Simulation summary

## rhombohedral LaFeO3 (space group R-3c), -2.4% biaxial strain in the (0001) plane
r²SCAN results
total magnetic moment per atom: 0.92 μB per atom
experimental value: unstrained LaFeO3 (orthorhombic perovskite, Pnma): saturation moment per atom = 0.0088 μB (single crystal, in a saturating field, weak ferromagnetic moment of canted antiferromagnet)

## GaFe3Si2 (space group P6/mmm), +1.6% biaxial strain in the (0001) plane
GGA-PBEsol results
total magnetic moment per atom: 0.00 μB per atom

## RuCaO4 (space group I41/a), +1% biaxial strain in the (001) plane
r²SCAN+rVV10 results
total magnetic moment per atom: 0.00 μB per atom

## Cu3Mo (space group Pm-3m)
WC results
remark: not the ground state
total magnetic moment per atom: 0.37 μB per atom

## CuAuCo (space group P3m1), +3% biaxial strain in the (11-20) plane
r²SCAN results
total magnetic moment per atom: 0.65 μB per atom

## Fe3V (space group Pm-3m), +1% uniaxial strain along [111]
SCAN results
remark: doubtful
total magnetic moment per atom: 1.19 μB per atom

## PtRh2Cu3 (space group P3m1), on the lattice of Ru3Rh2Pt
r²SCAN results
total magnetic moment per atom: 0.24 μB per atom

## CoMn3 (space group Pmmm)
LDA results
total magnetic moment per atom: 0.00 μB per atom

## NiRhIrTa (space group Pmmm), on the lattice of HfIrRhNi
mBEEF results
total magnetic moment per atom: 0.17 μB per atom

## WMnBaO6 (space group P312), +2% uniaxial strain along [11-20], other dimensions held
HSE results
total magnetic moment per atom: 0.33 μB per atom

## SnGeMo2O8 (space group Imm2)
r²SCAN results
remark: not the ground state
total magnetic moment per atom: 0.33 μB per atom

## NdNiSi3 (space group I4mm)
r²SCAN results
total magnetic moment per atom: 0.65 μB per atom

## CoAgP (space group P4/nmm)
r²SCAN+rVV10 results
total magnetic moment per atom: 0.21 μB per atom

## Al3Co2Mn (space group P4/mmm)
SOGGA results
total magnetic moment per atom: 0.30 μB per atom

## Co4IrTi (space group F-43m)
PBEsol+SOC results
total magnetic moment per atom: 0.98 μB per atom

## WMoO4 (space group P4/mmm)
PBEsol+SOC results
remark: doubtful: a missing or small moment may come from starting with too little spin, or none
total magnetic moment per atom: 0.00 μB per atom

## UNBr (space group P4/nmm)
r²SCAN results
total magnetic moment per atom: 0.67 μB per atom

## Ti2TaVMn (space group Fmm2)
BLYP results
total magnetic moment per atom: 0.00 μB per atom

## MnCo2Ge (space group Fm-3m), -1.5% biaxial strain in the (001) plane
HSE results
total magnetic moment per atom: 1.34 μB per atom
experimental value: unstrained MnCo2Ge (Fm-3m): saturation moment per atom = 1.278 μB (saturation magnetisation)

## RuRb4O4 (space group C2/m)
SCAN0 results
total magnetic moment per atom: 0.22 μB per atom

## FePd7 (space group Fm-3m)
HSE results
total magnetic moment per atom: 0.74 μB per atom

## SnMn3 (space group Pm-3m)
MS-PBEl results
remark: not the ground state
total magnetic moment per atom: 2.37 μB per atom

## AlIrCoTi (space group Pmmm), on the lattice of TiCoNiAl
LAK results
total magnetic moment per atom: 0.25 μB per atom

## alpha-O (space group C2/m), at 3 GPa
BLYP+D3 results
total magnetic moment per atom: 1.00 μB per atom